* Sn5ZnSSe5 in Pm: PET-OMat-S (machine-learned potential) lowest q = 0 optical phonon frequency ν_opt (minus sign if imaginary) 29.42 cm-1
* TiAg3Al8 in C222: DFT-PBE DOS near EF (about ±0.4 eV) 0.454 states/eV per atom
* BaCoOSe in Cmcm: DFT-PBEsol ΔHf -1.40 eV per atom
* PbAl2HfO6 in I-42m: DFT (r2SCAN) hole effective mass mh* harmonically averaged over directions 0.765 m_e
* NbMoSSe3 in P3m1: GFN1-xTB (tight binding) atomic volume 18.2 Å^3/atom
* δ-AuSn in P63/mmc, -3% biaxial strain in the (11-20) plane: DFT-PBEsol atomic volume 22.0 Å^3/atom [measured: unstrained AuSn (P63/mmc): volume 22.35 Å³/atom (diffraction)]
* Sc5Ge3 in P63/mcm: DFT-PBE atomic volume 20.3 Å^3/atom
* ordered Ga0.5Al0.5Sb in P-4m2: DFT-PBE (remark: without LO-TO splitting) highest Γ-point phonon frequency 315 cm-1
* Li2VO3 in Cc, spin-polarized, FM: r2SCANh net magnetic moment μ 0.17 Bohr magnetons per atom
* mercury sulfide in P63mc, initial space group P63mc, form 2: hybrid DFT (HSE06) calculated direct band gap 0.415 eV [measured: HgS (P3121): band gap 2.0 eV (red form)]
* NaAg2Br2I in P3m1, +3% biaxial strain in (11-20), no Poisson relaxation: DFT-PBEsol calculated band gap 1.14 eV
* ordered Ge0.5Si4.5C in Cm: AM05 (remark: doubtful: it includes the strain energy of another functional's geometry) ΔHf 0.20 eV per atom
* CuAlTi2O6 in R3, -2.25% biaxial strain in (0001), no Poisson relaxation: DFT-PBEsol (remark: doubtful) average high-frequency dielectric constant 9.901, orientationally averaged refractive index in the long-wavelength limit 3.147
* In2PAs in R3m: DFT-PBE (remark: doubtful: it includes the strain energy of another functional's geometry) ΔHf -0.22 eV per atom
* HfSnO4 in P21/c: DFT-PBEsol shortest Sn nearest-neighbor distance 2.058 Å
* WReO6, sheet: DFT-PBEsol (remark: doubtful) average nearest-neighbour interatomic distance 1.810 Å, mean first-shell distance ⟨R⟩ for the Re site 1.699 Å
* ordered Sn0.5Si0.5O2 in C2: DFT-PBEsol ΔHf -2.10 eV per atom
* InMnO3 in P63/mmc, -0.8% (0001) biaxial strain: DFT-PBEsol (remark: not the ground state) DOS near EF (about ±0.2 eV) 0.158 states/eV per atom, spin polarization near EF -21.43 %, maximum atom-resolved spin moment 3.322 μB, E_strain 1.505 meV/atom, mean in-plane normal stress in the tension-positive convention -2.619 GPa [measured: InMnO3 (P63cm): ordered moment 3.25 μB (for Mn, at 1.5 K, by neutron diffraction, on a powder)]
* TaCrMo2N4 in P-6m2, ε_[11-20] = -1.5%, uniaxial: DFT-PBEsol DOS near EF (about ±0.2 eV) 0.457 states/eV per atom, E_strain 3.600 meV/atom, tension-positive uniaxial stress -8.181 GPa
* GeSi2N4 in Pm, +2.4% biaxial strain in (100), no Poisson relaxation: GFN1-xTB (tight binding) hole effective mass mh* harmonically averaged over directions 1.978 m_e, E_strain 16.37 meV/atom, mean in-plane normal stress in the tension-positive convention 8.831 GPa
* Mo3ReS5Se3 in P3m1: r2SCAN+rVV10 net magnetic moment μ 0.07 Bohr magnetons per atom
* simple cubic germanium: DFT (LDA) DOS near EF (about ±0.2 eV) 0.447 states/eV per atom, average Fermi velocity 14.61 10⁵ m/s, Voigt–Reuss–Hill shear modulus 28.27 GPa, polycrystalline Young's modulus (Hill) 75.96 GPa, c11 170.8 GPa, c12 36.04 GPa [measured: Ge (Fd-3m): shear modulus 55.7 GPa (isotropic average), Young's modulus 131.6 GPa (isotropic aggregate from single-crystal data)]
* TaWMoP3 in P-6: DFT (r2SCAN) (remark: doubtful: it includes the strain energy of another functional's geometry) ΔHf -0.72 eV per atom
* cubic perovskite YAlO3 in Pm-3m: DFT (r2SCAN) hole effective mass mh* harmonically averaged over directions 0.752 m_e